Compound	Symmetry	System	Theory	Remark	Result	measured
Cl1 Li1 O2	-	2D sheet	HSE	-	computed widest band gap in the vicinity of the Fermi level 5.485 eV; computed occupied-unoccupied gap 5.485 eV	-
ZrTiSnS6 (zirconium titanium tin sulfide)	-	neutral zirconium antisite on the tin site in a sheet, supercell size: 36 atoms	HISS	-	computed widest band gap in the vicinity of the Fermi level 1.807 eV; computed occupied-unoccupied gap 1.807 eV	-
PtS	P42/mmc	Ca substituting for Pt, 1 in 16	GGA-PBEsol	-	computed widest band gap in the vicinity of the Fermi level 0.524 eV; computed occupied-unoccupied gap 0.524 eV	undoped PtS (P42/mmc): band gap 0.64 eV (thermal gap)
ZnHfN2	I-42d	neutral N vacancy, 32-atom cell	BEEF-vdW	-	computed widest band gap in the vicinity of the Fermi level 1.151 eV; computed occupied-unoccupied gap 0.070 eV	-
hafnium trisulfide	P2_1/m, #11	substitutional lead on the sulfur site (site 2 of 3), 1-in-24 replacement	HSE	doubtful	computed widest band gap in the vicinity of the Fermi level 0.579 eV	undoped HfS3 (P21/m): band gap 1.95 eV
wurtzite gallium arsenide	-	substitutional calcium on the gallium site, 1-in-18 replacement	HSE	-	computed widest band gap in the vicinity of the Fermi level 0.962 eV; computed occupied-unoccupied gap 0.000 eV	undoped GaAs (F-43m): band gap 1.35 eV (direct)
MgCdZn4S6 (magnesium cadmium zinc sulfide)	R3m, #160	neutral missing cadmium atom, supercell size: 48 atoms	AK13	-	computed widest band gap in the vicinity of the Fermi level 3.499 eV; computed occupied-unoccupied gap 0.000 eV	-
InGa3Al3P7 (indium gallium aluminum phosphide)	R3m, #160	neutral missing aluminum atom (site 2 of 3), supercell size: 42 atoms	r2SCAN+rVV10	-	computed widest band gap in the vicinity of the Fermi level 0.837 eV; computed occupied-unoccupied gap 0.000 eV	-
SrPdBi2O6 (strontium palladium bismuth oxide)	R3, #146	substitutional barium on the strontium site, 1-in-4 replacement	HSE	doubtful: the cells may differ in a second way, such as a distortion that only some of them made, so their differences needn't come from the stated change	computed widest band gap in the vicinity of the Fermi level 2.136 eV; computed occupied-unoccupied gap 2.136 eV	-
Hf1 S2 Se2 Zr1	P3m1, #156	substitutional tellurium on the selenium site (site 4 of 4), 1-in-16 replacement	GW (G₀W₀@r2SCAN)	-	computed widest band gap in the vicinity of the Fermi level 0.935 eV; computed occupied-unoccupied gap 0.935 eV	-
YSc5AlN7 (yttrium scandium aluminum nitride)	Cm, #8	substitutional phosphorus on the nitrogen site (site 2 of 7), 1-in-14 replacement	HSE	-	computed widest band gap in the vicinity of the Fermi level 1.097 eV; computed occupied-unoccupied gap 1.097 eV	-
PdPt3S4	P42/m	Se substituting for S, 1 in 16	r²SCAN	-	computed widest band gap in the vicinity of the Fermi level 0.455 eV; computed occupied-unoccupied gap 0.455 eV	-